hafnium oxide (Pca2₁), -1% (001) biaxial strain
functional: PBEsol
lattice constant a: 5.153 Å
cell parameter along the b axis: 4.948 Å
lattice constant c: 5.055 Å
ρ_calc: 10.85 g/cc
mean nearest-neighbour distance: 2.046 Å
smallest first-neighbour distance of hafnium: 2.016 Å
observed: unstrained HfO2 (tetragonal, P42/nmc): density = 10.01 g/cm³ (theoretical density)

La₂ScAlO₆ (P-6m2)
functional: rSCAN
remark: doubtful: it includes the strain energy of another functional's geometry
E_f: -3.60 eV atom⁻¹

InGaAlSb₃ (Cm)
functional: PBEsol
modulus of rigidity (Hill average): 26.47 GPa
modulus of elasticity (Hill average): 67.34 GPa
Poisson's ratio (Voigt–Reuss–Hill average): 0.272
empirical Vickers hardness estimate: 3.997 GPa
longitudinal wave speed c_L in a polycrystal: 4.033 km s⁻¹

ordered AlP₀.₇₅As₀.₂₅ (I-42m), -0.5% (001) biaxial strain
functional: rSCAN
calculated smallest direct gap: 1.876 eV

TaVO₅ (Pm), in the unit cell of TaNbO₅
functional: LDA
calculated smallest direct gap: 0.911 eV

Mo₂W₂Se₇Te (P3m1)
functional: HSE06
calculated electronic band gap: 0.99 eV

GeSb₂Se₂Te₂, 2D sheet, uniaxially strained by +2.25% along a shortest lattice vector
functional: PBEsol
remark: doubtful
ionisation energy: 5.64 eV

Eu₃FeZn₅ (R-3)
functional: PBE+U
lattice constant a: 8.445 Å
lattice constant c: 19.82 Å

CaF2-type nickel disilicide, ε_[111] = -1%, uniaxial
functional: PET-OMAD-S (machine-learned potential)
average volume per atom: 13.0 Å³ per atom
observed: unstrained NiSi2 (Fm-3m): volume = 13.17 Å³/atom (diffraction)

FePdSi4 (R-3m), -2.25% biaxial strain in the (0001) plane
functional: r2SCAN+rVV10
density of states N(E) averaged over approximately E_F ± 0.2 eV: 0.274 states/eV per atom

lonsdaleite germanium
functional: GFN1-xTB (tight binding)
average volume per atom: 24.3 Å³ per atom
observed: Ge (Fd-3m): volume = 22.64 Å³/atom (298 K, diffraction)

In₃NPAs (P3m1)
functional: PBE
E_f: -0.01 eV atom⁻¹

hexagonal Li3P (P63/mmc), +1% biaxial strain in the (11-20) plane
functional: PBEsol
remark: without LO-TO splitting
top zone-centre optical mode: 475 cm^-1

In₆Ga₂Se₅S₃ (P3m1), ε = +3% along [1-100], all other strain components zero
functional: HSE06@PBE
calculated electronic band gap: 0.85 eV

Ge₄Si₅C₃ (P3m1)
functional: LDA
remark: doubtful
density of states N(E) averaged over approximately E_F ± 0.4 eV: 0.125 states/eV per atom

Li2TaSbO6 (R3)
functional: AM05
remark: doubtful: it includes the strain energy of another functional's geometry
E_f: -2.13 eV atom⁻¹

Cr₂PBr₂I (Pmm2)
functional: LDA
remark: doubtful: it includes the strain energy of another functional's geometry
E_f: -0.46 eV atom⁻¹

CaTiPd4P4 (C2/m)
functional: r2SCAN
E_f: -0.71 eV atom⁻¹

K₂SnTe₃ (Cmce), -1.5% (010) biaxial strain
functional: PBE
average volume per atom: 37.0 Å³ per atom
observed: unstrained K2SnTe3 (Cmce): volume = 36.01 Å³/atom (170 K, diffraction)

WMoS₂Te₂, 2D sheet, under an in-plane biaxial strain of +2.4%
functional: HSE06@PBE
electron affinity χ: 3.85 eV

ordered Mg₀.₅Zn₀.₅Te (R3m), ε_[11-20] = -0.5%, uniaxial
functional: MACE-MPA-0 (machine-learned potential)
average volume per atom: 32.2 Å³ per atom

ordered AlSb₀.₂₅As₀.₇₅ (P3m1)
functional: PBEsol
remark: doubtful
average volume per atom: 24.4 Å³ per atom

SrZrGaSb (Amm2), ε_[100] = +2%, uniaxial
functional: SevenNet-0 (machine-learned potential)
remark: doubtful: it relaxed to a cell whose proportions differ from the given one's by over 8%
average volume per atom: 28.2 Å³ per atom

Mg₂AgCd (Fm-3m)
functional: r2SCAN
wavenumber of the lowest-lying optical phonon at the Brillouin zone centre (negative if imaginary): 79.67 cm^-1